Computed values

* CaMg$_2$H$_6$ (#123), +2.4% biaxial strain parallel to (110): HSE calculated E$_g$ 3.47 eV
* In3Ga3Sb4As2 (P3m1): r2SCAN0 calculated E$_g$ 0.49 eV
* LaYMo$_2$N$_6$ (#38), -1.5% biaxial strain parallel to (010): HISS calculated E$_g$ 1.86 eV
* ThNF (#166), +1.5% biaxial strain parallel to (0001): DD-RSH-CAM calculated E$_g$ 4.26 eV; vs measured: unstrained ThNF (R-3m): band gap = 3.0 eV (approximate experimental value)
* TaCoAl$_5$ (#123): HSE calculated E$_g$ 0.00 eV
* Sc$_3$VO$_4$Br$_4$ (#42): HSE06+D3(BJ) calculated E$_g$ 3.08 eV
* TaGaP (#129): WC calculated E$_g$ 0.00 eV
* SrCaSc$_2$P$_2$O$_2$ (#6): HSE calculated E$_g$ 2.37 eV
* BaPbTi$_2$O$_6$ (#99): OFR2 calculated E$_g$ 1.91 eV
* Mn$_2$AlPb (#107): HSE calculated E$_g$ 0.00 eV
* AgAsCO (P21/m): HSE06+D3(BJ) calculated E$_g$ 2.12 eV
* SrPb$_2$O$_2$I$_2$ (#12), +1% biaxial strain parallel to (001): HSE calculated E$_g$ 3.29 eV
* Ti$_3$InN (#47), lattice parameters set to Zr$_3$InN values: DFT-LDA calculated E$_g$ 0.00 eV
* ZrNiSi$_2$ (#129): HSE calculated E$_g$ 0.00 eV
* Ca$_2$Pd$_3$Ge (#166): DFT-LDA calculated E$_g$ 0.00 eV
* NaF (#139): HISS calculated E$_g$ 8.44 eV; vs measured: NaF (phase not stated): band gap = 11.5 eV (approximate, exciton absorption not clearly separated, optical absorption)
* MgHg$_3$Se$_2$Te$_2$ (#35): mBJ calculated E$_g$ 0.74 eV
* RbKZnO$_2$ (#107): GGA-PBEsol calculated E$_g$ 2.00 eV
* PbH$_4$ (#15), at 8 GPa: DFT-LDA calculated E$_g$ 0.00 eV
* CdTe (#8): r2SCAN0 calculated E$_g$ 2.50 eV; vs measured: CdTe (phase not stated): band gap = 1.44 eV (300 K, direct; zincblende and wurtzite not distinguished)
* Sc$_2$InAlC (#123): MS2 calculated E$_g$ 0.00 eV
* Sr$_2$PtAl$_2$Ga (#187): r²SCAN calculated E$_g$ 0.00 eV
* Ti$_3$NbC$_2$N$_2$ (#99), lattice parameters set to Ti$_3$VC$_2$N$_2$ values: GGA-PBEsol calculated E$_g$ 0.00 eV
* Ir4NbV3 (I4/mmm): HSE calculated E$_g$ 0.00 eV